Task: estimate the r²SCAN result for Zn substituting for Mg in Mg2VBr6 (P-31m) (1 in 6).
Answer: calculated widest gap near the Fermi level 1.773 eV and calculated gap between filled and empty levels 1.773 eV

Q: What does AM05 give for a neutral C-on-Sn antisite defect (CSn) in SnSi$_{2}$C$_{3}$ (No. 119) (30-atom supercell)?
A: The calculated widest gap near the Fermi level is 1.247 eV and the calculated gap between filled and empty levels is 1.247 eV.

Task: estimate the HSEsol result for a neutral Hg-on-Zn antisite defect (HgZn) in ordered Hg$_{0.5}$Zn$_{0.5}$Se (No. 160) (28-atom supercell).
Answer: calculated widest gap near the Fermi level 0.539 eV and calculated gap between filled and empty levels 0.539 eV

As measured, ZrO2 (P42/nmc) has a band gap of 5.8 eV (tetragonal).
Q: What does HSE06@PBE give for ZrO2 (P42/nmc)?
A: The calculated widest gap near the Fermi level is 6.060 eV and the calculated gap between filled and empty levels is 6.060 eV.

Q: What does HSE06@PBE give for ordered Sn$_{0.25}$Ge$_{0.25}$Si$_{0.5}$O$_{2}$ (No. 65)?
A: The calculated widest gap near the Fermi level is 4.068 eV and the calculated gap between filled and empty levels is 4.068 eV.

Task: estimate the PBEsol+D3(BJ) result for a neutral vacant S site (VS) (next to 1 Mg and 3 Zn) in ordered Mg$_{0.5}$Zn$_{0.5}$S$_{0.75}$Se$_{0.25}$ (No. 156) (32-atom supercell).
Answer: calculated widest gap near the Fermi level 1.938 eV and calculated gap between filled and empty levels 1.938 eV

Q: What does GGA-PBEsol give for N incorporated on the O sublattice (NO) (4-fold site) in Zn$_{2}$Na$_{2}$O$_{3}$ (No. 96) (sublattice concentration 1/12) (remark: doubtful)?
A: The calculated widest gap near the Fermi level is 0.626 eV.

Task: estimate the GGA-PBE result for Sb incorporated on the S sublattice (SbS) in a sheet of molybdenum disulfide (12.5% Sb doping).
Answer: calculated widest gap near the Fermi level 1.258 eV and calculated gap between filled and empty levels 0.000 eV

Q: What does HSE06@PBE give for a neutral vacant Ga site (VGa) (site 2 of 2) in AlGa$_{5}$N$_{6}$ (No. 157) (36-atom supercell)?
A: The calculated widest gap near the Fermi level is 1.416 eV, the calculated gap between filled and empty levels is 0.450 eV, the net spin moment of the cell is 2.998 μB and the largest spin moment on one atom is 0.242 μB.

Q: What does GGA-PBEsol give for a neutral Mg-on-Sn antisite defect (MgSn) in ordered MgSn$_{0.5}$Si$_{0.5}$O$_{3}$ (No. 146) (40-atom supercell)?
A: The calculated widest gap near the Fermi level is 3.538 eV and the calculated gap between filled and empty levels is 0.000 eV.

Task: estimate the HSE result for ordered Hf$_{0.5}$Zr$_{0.25}$Ti$_{0.25}$O$_{2}$ (No. 6).
Answer: calculated widest gap near the Fermi level 4.705 eV and calculated gap between filled and empty levels 4.705 eV

In the lab, undoped Ga2O3 (α, corundum, R-3c) shows a band gap of 5.1 eV.
Q: What does HSE06@PBE give for a neutral O interstitial in alpha-Ga2O3 (R-3c) (40-atom cell)?
A: The calculated widest gap near the Fermi level is 3.894 eV and the calculated gap between filled and empty levels is 3.894 eV.

In experiments on BiB3O6 (C2), the band gap is 4.55 eV (single crystal).
Task: estimate the HSE06@PBE result for α-bismuth triborate.
Answer: calculated widest gap near the Fermi level 5.264 eV and calculated gap between filled and empty levels 5.264 eV

Q: What does HSE06@PBE give for ordered In$_{0.25}$Ga$_{0.5}$Al$_{0.25}$P (No. 115)?
A: The calculated widest gap near the Fermi level is 2.132 eV and the calculated gap between filled and empty levels is 2.132 eV.

Q: What does r²SCAN give for a neutral vacant S site (VS) in ordered MgS$_{0.5}$Se$_{0.5}$ (No. 119) (32-atom supercell)?
A: The calculated widest gap near the Fermi level is 1.829 eV and the calculated gap between filled and empty levels is 1.829 eV.

In experiments on undoped PbS0.5Se0.5 (alloy, Fm-3m), the band gap is 0.33 eV (300 K).
Task: estimate the HSE result for a neutral vacant Pb site (VPb) in ordered PbS$_{0.5}$Se$_{0.5}$ (No. 166) (28-atom supercell).
Answer: calculated widest gap near the Fermi level 1.008 eV and calculated gap between filled and empty levels 0.000 eV